Calculated properties

* B₃NP₂ (space group Imm2): PBEsol (remark: doubtful) static dielectric constant 9.7
* ScGaAl2N4 (space group P-42m): PBEsol static dielectric constant 10.4
* LaWN3 (space group P21/m): r²SCAN static dielectric constant 28.6
* CdMg₄S₄Se (space group I4̄m2), (110) in-plane biaxial strain of -4.5%, no out-of-plane cell relaxation: r²SCAN static dielectric constant 6.3
* NaLaSe₂ (space group R3̄m): PBEsol static dielectric constant 14.6
* CaMgPO4F (space group C2/c): PBEsol static dielectric constant 17.4
* InNbO4 (space group P2/c): PBEsol static dielectric constant 20.9
* Rb₂NaAsF₆ (space group Fm3̄m): r²SCAN static dielectric constant 9.0
* CaBeSi₂N₄ (space group I4̄): r²SCAN static dielectric constant 22.4
* K₂RbSc₃Te₆ (space group Cm): PBEsol (remark: doubtful) static dielectric constant 16.5
* Zn₄SeS₃F₄ (space group P1): r²SCAN+D3(BJ) static dielectric constant 5.7
* SnSi₂Ge₃N₈ (space group Pm): r²SCAN static dielectric constant 9.9
* CaZn2Al2Se6 (space group P1): PBEsol static dielectric constant 9.8
* CdLuNO (space group Pmma): r²SCAN+D4 (remark: doubtful) static dielectric constant 18.5
* SrCoO₆Br (space group P312), uniaxial ε_[0001] = +1%, ε_⊥ = 0: PBEsol (remark: doubtful) static dielectric constant 13.5
* BeO2 (space group Pa-3), +2% biaxial strain in the (001) plane: r²SCAN+D3(BJ)-ATM static dielectric constant 19.6
* LiInRuH₆ (space group P312): r²SCAN+D3(BJ)-ATM static dielectric constant 18.8
* CsTiO₆Cl (space group P312): r²SCAN+D3(BJ)-ATM static dielectric constant 12.3
* RbK₄AgSb₂ (space group R3̄m): PBEsol (remark: doubtful) static dielectric constant 14.4
* MgSiN2 (space group Cm): r²SCAN static dielectric constant 8.3; vs observed: MgSiN2 (Pna21): static permittivity = 10 (powder)
* K3SH (space group Pm-3m): PBEsol static dielectric constant 26.9
* Rb₂SeBr₄ (space group I4/mmm), +1% (110) biaxial strain: r²SCAN static dielectric constant 6.6
* Cs4Si2As3P (space group Cm): r²SCAN static dielectric constant 9.5
* KYS₂ (space group R3̄m), (112̄0) in-plane biaxial strain of +2%, no out-of-plane cell relaxation: PBEsol static dielectric constant 12.8
* orthorhombic calcium metagermanate perovskite, (100) in-plane biaxial strain of -2.25%, no out-of-plane cell relaxation: r²SCAN+D3(BJ) static dielectric constant 14.4; vs observed: CaGeO3 (perovskite, Pnma): static permittivity = 25 (approximate, decompressed high-pressure phase, infrared reflectivity)
* Y2AlGaW2O12 (space group P-3), on the lattice of Sc2AlGaW2O12: r²SCAN static dielectric constant 16.6
* Ba3SrO4 (space group Cmmm): r²SCAN+D3(BJ) static dielectric constant 49.0
* Ag₂MgSiO₄ (space group C2/m): PBEsol static dielectric constant 11.7
* Li₂ClI (space group I4̄2d): PBEsol static dielectric constant 5.2
* BeHgZnS₃ (space group Imm2), (100) in-plane biaxial strain of +1.5%, no out-of-plane cell relaxation: PBEsol (remark: doubtful) static dielectric constant 14.2
* CsAcS₂ (space group R3̄m): r²SCAN static dielectric constant 11.3
* paratellurite (tellurium(IV) oxide), +1.2% uniaxial strain parallel to [100]: r²SCAN static dielectric constant 21.3; vs observed: unstrained TeO2 (P41212): static permittivity = 23.4 (single crystal, 298 K)